Computed values

[AM05] HfZrCN (P-6m2), -2% biaxial strain in the (0001) plane: volume = 11.7 Å³/atom
[PBEsol] intermetallic W6PtAl (Pm-3): volume = 15.3 Å³/atom
[rev-vdW-DF2] O2 Sc2 Se1 (I4/mmm), at 15 GPa: volume = 13.1 Å³/atom
[r2SCAN] Cd2 Pb1 S1 Se2 (I-4m2): volume = 30.9 Å³/atom
[r2SCAN+rVV10] C1 Si1 Sn2 (R3m), at 2 GPa: volume = 19.3 Å³/atom
[PET-OMAD-S (machine-learned potential)] RuSi (ruthenium monosilicide) (P63/mmc): volume = 13.9 Å³/atom
[PBE] D022-TiGa3: volume = 15.9 Å³/atom [measured: volume 15.75 Å³/atom (diffraction)]
[PBE] manganese platinum oxide MnPt3O8 (C2/m): volume = 10.7 Å³/atom
[GFN1-xTB (tight binding)] wurtzite SiGe (P63mc), +2.4% biaxial strain in the (0001) plane: volume = 24.0 Å³/atom
[PET-MAD-S 1.6+D3(BJ) (machine-learned potential)] orthorhombic lanthanum orthotantalate: volume = 13.5 Å³/atom [measured: volume 13.63 Å³/atom (diffraction)]
[PBEsol] InN (indium(III) nitride), at 1.5 GPa: volume = 15.3 Å³/atom [measured: InN (P63mc) at ambient pressure: volume 15.39 Å³/atom (diffraction)]
[PET-OMAD-S (machine-learned potential)] ScTaIn2As2 (F222): volume = 18.9 Å³/atom
[r2SCAN+D3(BJ)] ordered GaP0.5As0.5 (P3m1): volume = 21.4 Å³/atom
[PBE] ordered Ga0.5Al0.5P (P3m1): volume = 20.9 Å³/atom
[PBE] In1 O7 Si2 Y1 (C2), -3% uniaxial strain along [001]: volume = 12.7 Å³/atom
[rev-vdW-DF2] Br2 Mo1 P2 W1 (P-6m2): volume = 18.6 Å³/atom